First-principles data

| formula | space group | case | method | result | measured |
|---|---|---|---|---|---|
| VMn3N | Pm-3m | - | SevenNet-l3i5 (machine-learned potential) | min. optical phonon freq. at Γ (imag. as negative) -130.3 cm^-1 | - |
| wurtzite AlP | P6_3mc | - | r²SCAN | average volume per atom 20.6 Å3/atom | - |
| Mo2CoS4 | C2/m | (001) biaxial strain, ε = +1.5% | MACE-MPA-0 (machine-learned potential) | E_strained − E_unstrained 3.698 meV per atom; average in-plane normal stress (+ tensile, − compressive) 2.461 GPa | - |
| HfTa3Nb2N6 | P3m1 | - | GGA-PBE | electronic DOS in a window of about ±0.4 eV centered on the Fermi energy 0.381 states/eV per atom | - |
| B2 NiAl | - | - | optB88-vdW | bulk elastic modulus 156 GPa | bulk modulus = 158 GPa |
| fcc Au | - | - | EAM (force field) | average volume per atom 17.0 Å3/atom | volume = 16.88 Å³/atom (293 K, diffraction) |
| Ga3LuO6 | Cm | - | HSE06@PBE | calculated minimum direct band gap 4.505 eV | - |
| SbSI | Pnma | +1.5% uniaxial strain along [001] | PET-OMAD-S+D3(BJ) (machine-learned potential) | E_strained − E_unstrained 0.527 meV per atom; stress along the uniaxial loading direction (positive for tension) 0.427 GPa | - |